compound	space group	theory	volume [Å³/atom]	observed
C14H17NO5	P21	r2SCAN+rVV10	8.9	-
LaY6Ni3	Cmc21	r2SCAN	25.7	-
BiMnTeO6	P21/c	r2SCAN+U	13.1	-
K6P6O18·3H2O	P21/m	r2SCAN	13.3	K2P2H2O7 (P-1): volume 14.23 Å³/atom (diffraction)
NaPbInCl6	P-31c	r2SCAN+rVV10	27.0	-
CdSn2Cl6	C2/m	r2SCAN+rVV10	25.1	-
PdAuF6	P-1	r2SCAN	13.7	-
Ca2ZnP2	P21/c	r2SCAN	21.9	-
Pb2LaAgS4	Cmcm	r2SCAN+rVV10	24.8	-
MgAl2VO6	P1	r2SCAN+U	9.2	-
WMoRhIr	Pmmm	r2SCAN	14.7	-
Sm3Tb(PO4)4	Cm	r2SCAN	12.5	-
Zr6ZnIn	P4/mmm	r2SCAN	21.4	-
Cu2ZrF8	I222	r2SCAN+U	12.3	-
Cs3(BF4)F2	Cmc21	r2SCAN	24.7	-
Ti5Cr	Cmmm	r2SCAN	17.0	-